Computed values

Compound & Space group & Method & Remark & Result & expt. \\
\hline
MgSiO3 & P-1 & DFT (r2SCAN) & - & computed least direct gap 5.20 eV & MgSiO3 (enstatite, Pbca): band gap = 8.8 eV (300 K, normal-incidence specular reflectance) \\
triclinic Cs$_{4}$TaAsS$_{3}$ & P$\bar{1}$, No. 2 & HSE06+D3 & - & computed least direct gap 2.75 eV; computed band gap with spin-orbit coupling 2.65 eV; density 4.51 g/cm³; energy above competing phases 73 meV/atom & - \\
BiCu3S3 & P212121 & hybrid DFT (HSE06) & - & computed least direct gap 1.59 eV & BiCu3S3 (P212121): smallest direct gap = 1.18 eV (film, 80 K, optical absorption onset) \\
rhombohedral Li$_{2}$Be$_{7}$Nb$_{2}$O$_{11}$ & R3m, No. 160 & hybrid DFT (HSE06) & - & computed least direct gap 2.85 eV; computed band gap with spin-orbit coupling 2.58 eV & - \\
orthorhombic In$_{4}$Al$_{2}$O$_{9}$ & Cmcm, No. 63 & hybrid DFT (HSE06) & - & computed least direct gap 3.54 eV; computed band gap with spin-orbit coupling 3.30 eV & - \\
CdIn32Sn8S31 & P1 & HSEsol & - & computed least direct gap 1.26 eV; computed band gap with spin-orbit coupling 1.27 eV; density 5.02 g/cm³; energy above competing phases 21 meV/atom & - \\
BaSrLaAlO5 & P4/nmm & hybrid DFT (HSE06) & - & computed least direct gap 4.20 eV; density 6.04 g/cm³; energy above competing phases 67 meV/atom & - \\
TlSc3O5 & Pnma & hybrid DFT (HSE06) & - & computed least direct gap 3.66 eV; computed band gap with spin-orbit coupling 3.34 eV; density 5.43 g/cm³; energy above competing phases 75 meV/atom & - \\
hexagonal Y$_{2}$In$_{4}$O$_{9}$ & P6$_{3}$cm, No. 185 & hybrid DFT (HSE06) & - & computed least direct gap 3.05 eV & - \\
monoclinic La$_{2}$W$_{3}$O$_{12}$ & C2/c, No. 15 & hybrid DFT (HSE06) & - & computed least direct gap 5.47 eV; density 6.50 g/cm³; energy above competing phases -19 meV/atom & density = 6570 kg/m³ \\
hexagonal NaTaSe$_{2}$ & P$\bar{6}$m2, No. 187 & r2SCAN+rVV10 & - & computed least direct gap 1.46 eV & - \\
monoclinic YHfNbO$_{6}$ & P2/c, No. 13 & hybrid DFT (HSE06) & - & computed least direct gap 5.35 eV; computed band gap with spin-orbit coupling 5.17 eV & - \\
trigonal NaSrCaNF$_{2}$ & P3m1, No. 156 & hybrid DFT (HSE06) & - & computed least direct gap 2.53 eV; computed band gap with spin-orbit coupling 2.50 eV & - \\
Ca3Ti2O7 & Cmc21 & hybrid DFT (HSE06) & - & computed least direct gap 4.16 eV; density 3.83 g/cm³; energy above competing phases 25 meV/atom & band gap = 3.94 eV (single crystal, 300 K, optical absorption), density = 3.75 g/cm³ (annealed at 1200 C) \\
orthorhombic PdO$_{2}$ & Pnnm, No. 58 & hybrid DFT (HSE06) & - & computed least direct gap 2.41 eV & - \\
orthorhombic Na$_{2}$CuSb & Cmcm, No. 63 & hybrid DFT (HSE06) & - & computed least direct gap 1.26 eV; computed band gap with spin-orbit coupling 0.96 eV & - \\
cubic Ti$_{6}$Ga$_{2}$O & Fm$\bar{3}$m, No. 225 & hybrid DFT (HSE06) & - & computed least direct gap 0.37 eV & - \\
orthorhombic HfSn$_{2}$O$_{6}$ & Pmma, No. 51 & hybrid DFT (HSE06) & - & computed least direct gap 3.20 eV; computed band gap with spin-orbit coupling 3.20 eV; density 7.73 g/cm³; energy above competing phases 14 meV/atom & - \\
monoclinic Sr$_{2}$CaFeSi$_{4}$O$_{12}$ & C2, No. 5 & hybrid DFT (HSE06) & - & computed least direct gap 4.11 eV & - \\
monoclinic AcI$_{3}$ & P2$_{1}$/m, No. 11 & r2SCAN+rVV10 & - & computed least direct gap 3.19 eV & - \\
Zn4B6O13 & I-43m & hybrid DFT (HSE06) & - & computed least direct gap 5.62 eV; density 4.26 g/cm³; energy above competing phases -31 meV/atom & band gap = 5.8 eV \\
tetragonal Cd$_{4}$SeS$_{3}$ & I4/mmm, No. 139 & hybrid DFT (HSE06) & - & computed least direct gap 1.75 eV; computed band gap with spin-orbit coupling 0.79 eV & - \\
monoclinic Zr$_{3}$TeO$_{8}$ & P2$_{1}$, No. 4 & DFT (r2SCAN) & - & computed least direct gap 3.19 eV & - \\
orthorhombic CsNaF$_{2}$ & Pnma, No. 62 & hybrid DFT (HSE06) & - & computed least direct gap 7.99 eV & - \\
orthorhombic FrSiON & Cmce, No. 64 & hybrid DFT (HSE06) & - & computed least direct gap 2.99 eV & - \\
Be5Sb2Te4 & I41/amd & hybrid DFT (HSE06) & - & computed least direct gap 1.79 eV; computed band gap with spin-orbit coupling 1.32 eV & - \\
rhombohedral Lu(NH$_{2}$)$_{3}$ & R$\bar{3}$c, No. 167 & hybrid DFT (HSE06) & - & computed least direct gap 4.82 eV; computed band gap with spin-orbit coupling 4.76 eV; density 4.19 g/cm³; energy above competing phases 17 meV/atom & - \\
rhombohedral GdCuO$_{3}$ & R$\bar{3}$c, No. 167 & r2SCAN+U+rVV10 & - & computed least direct gap 1.15 eV & - \\
BaPb3O4 & P-62c & hybrid DFT (HSE06) & - & computed least direct gap 2.87 eV & - \\
BeS & Pnma & hybrid DFT (HSE06) & - & computed least direct gap 4.94 eV & - \\
BaHo2Te4 & Pnma & hybrid DFT (HSE06) & 4f levels left out & computed least direct gap 1.34 eV; computed band gap with spin-orbit coupling 1.11 eV & - \\
tetragonal Be$_{2}$SnGeP$_{4}$ & I$\bar{4}$, No. 82 & r2SCAN+rVV10 & - & computed least direct gap 1.39 eV & - \\